DFT results

At the DFT-r2SCAN level, an ordered Hf0.25Ti0.75N(2 0 1) slab (space group #65) shows a surface energy of 1.50 J/m².
According to DFT-r2SCAN, Li3Pd3Tl2 (space group R3m) has a net moment of 0.00 μB per atom.
At the DFT-r2SCAN level, Nb12WO33 (space group C2) shows a density of 4.75 g/cm³, an energy above competing phases of -4 meV/atom and a cohesive energy of 6.73 eV/atom.
At the r2SCAN+rVV10 level, Sc5SiTe5 (space group C2/m) shows a density of 5.14 g/cm³, an energy above competing phases of 33 meV/atom, a cohesive energy of 4.80 eV/atom and a states at Fermi level of 0.27 per eV per atom.
According to r2SCAN+rVV10, SrZnOSe (space group #186) has a density of 5.06 g/cm³, an energy above competing phases of 3 meV/atom and a cohesive energy of 4.32 eV/atom.
According to DFT-r2SCAN, RuTe8S7O32 (space group #1) has an energy of formation of -1.00 eV per atom.
At the DFT-r2SCAN level, ZnIn2GeN4 (space group Pmn21) shows a net moment of 0.00 μB per atom.
According to DFT-r2SCAN, CaSnGeO5 (space group #2) has a mean surface energy of the equilibrium shape of 1.20 J/m², a share of the equilibrium shape on its main form of face of 33 %, a flatness of the equilibrium shape of 1.5, an elongation of the equilibrium shape of 1.063, a sphericity of the equilibrium shape of 0.88 and a formation energy of a 5 nm particle of -2.172 eV per atom.
At the DFT-r2SCAN level, a dilute Sb dopant in Hf11N12 (space group #2) shows a heat of solution of Sb on N's site of 5.46 eV, a heat of solution of Sb on N's site at saturation of 5.46 eV and a change of volume by one atom of Sb on N's site of 14.4 Å³.
According to DFT-r2SCAN, a MnFe6Co5(1 0 0) slab (space group #65) has a surface energy of 2.52 J/m².
According to DFT-PBEsol, SrGdBi (space group #139) has a density of 7.51 g/cm³, an energy above competing phases of 14 meV/atom and a states at Fermi level of 0.93 per eV per atom.
According to DFT-r2SCAN, Ce4Ni3Pt (space group #25) has an energy of formation of -0.48 eV per atom.
At the DFT-r2SCAN level, U2Al (space group #191) (remark: the magnetic order is undecided) shows a largest atomic moment of 0.64 μB, a magnetisation of 0.00 T, a size of the spin polarisation at Fermi level of 0.00 % and a lead of parallel spins over the best other order of -1 meV per magnetic atom.
At the DFT-PBEsol level, a SrPd2Pt3(10-10) slab (space group #191) shows a surface energy of 1.65 J/m².
According to DFT-r2SCAN, NaAuTe (space group P63/mmc) has a volume of 26.6 Å³ per atom. Measurements on NaAuTe (P63/mmc) find a volume of 25.54 Å³/atom (diffraction).
According to DFT-r2SCAN, a NaMn7O12(1 1 0) slab (space group #204) has an adsorption energy of O by r2SCAN of 2.371 eV, an adsorption energy of OOH by r2SCAN of 3.11 eV and an adsorption energy of O less that of OOH by r2SCAN of -0.74 eV.